Calculated properties

Crystal	Symmetry	Functional	Calculated band gap [eV]	measured
tetragonal AgInTe4Zn2	I-42m	r2SCANh	1.6	-
monoclinic Ge2O6Sn	C2/c	HSE	4.2	-
cubic AgCu4Zr	F-43m	GGA-PBEsol	0.0	-
rhombohedral Br6CaHf	R-3	PBE0	5.0	-
Sr2InTaO6	P21/c	HSE	5.9	band gap 3.84 eV (powder, diffuse reflectance)
defect chalcopyrite zinc selenogallate	-	HSE	2.6	band gap 2.47 eV (powder, 295 K, diffuse reflectance)
rhombohedral SbSiTe3	R-3	DD-r2SCANH with spin-orbit coupling	0.7	band gap 0.6 eV (powder, optical absorption edge)
Sc4TaN5	I4/m	r²SCAN	0.0	-